Computed values

Crystal	Space group	Method	Volume [Å³/atom]	observed
NaSbTe$_{2}$	P3m1	PET-OMAD-S (machine-learned potential)	38.1	-
ZnCd$_{3}$Se$_{3}$S	Pm	Stillinger-Weber (force field)	25.6	-
Ta3Nb3PN5	C2	PET-OMat-S (machine-learned potential)	11.9	-
Ti$_{8}$C$_{2}$SeS	C222	SCAN	15.8	-
B3AlN4	P3m1	SevenNet-l3i5 (machine-learned potential)	7.1	-
Cu$_{2}$NiPt	Pmm2	DFT (PBEsol)	12.1	-
Sr	Fm-3m	DFT (PBE)	54.7	volume = 56.32 Å³/atom (diffraction)
rhombohedral GeBiSbTe₄	R3m, #160	DFT-LDA	30.3	-
SnGeSi$_{2}$O$_{8}$	P1	rigid-ion Morse (force field)	16.6	-
RbKLa2Te4	C2/m	PET-OMat-S (machine-learned potential)	40.8	-
GaAlP2	Pmc21	PET-OMAD-S (machine-learned potential)	20.3	-
molybdenum hemicarbide (Mo$_{2}$C)	Pbcn	SevenNet-l3i5 (machine-learned potential)	12.6	-